DFT results

formula  space group  case  theory  remark  result  experimental value
In3GaTe2SeS  Cm  -  DFT-LDA  -  formation enthalpy -0.42 eV atom⁻¹  -
Cu2O (copper oxide)  Pn-3m  +3% isotropic strain within the (110) plane  r2SCAN meta-GGA  without LO-TO splitting  ω_max(Γ) 646 cm-1  unstrained Cu2O (cuprite, Pn-3m): highest zone-centre phonon = 605 cm⁻¹ (single crystal, infrared reflectance with Kramers-Kronig transformation)
Ta2W2Al intermetallic  I4/mmm  in the unit cell of Ta2W2Cu  r2SCAN meta-GGA  -  electronic DOS in a window of about ±0.2 eV centered on the Fermi energy 0.781 states/eV per atom  -
MnP-type NiSi  -  +2% isotropic strain within the (100) plane  MS-PBEl  -  atomic volume 12.1 Å3/atom  unstrained NiSi (Pnma): volume = 12.10 Å³/atom (diffraction)
NbNi2Si3 (niobium nickel silicide)  Cm  -  MACE-MPA-0 (machine-learned potential)  -  atomic volume 14.3 Å3/atom  -
CsKAgSb (cesium potassium silver antimonide)  Ama2  -  vdW-DF3-opt2  -  average electron effective mass 0.24 m₀  -
zinc-blende BeO  -  +1% isotropic strain within the (110) plane  r2SCAN meta-GGA  -  E(ε) − E(0) 2.005 meV per atom; mean in-plane stress (negative in compression) 5.178 GPa  -
W2N (tungsten nitride)  P63/mmc  (0001)-plane biaxial strain: +1.6%, cell clamped out of plane  r2SCAN meta-GGA  without LO-TO splitting  ω_max(Γ) 541 cm-1  -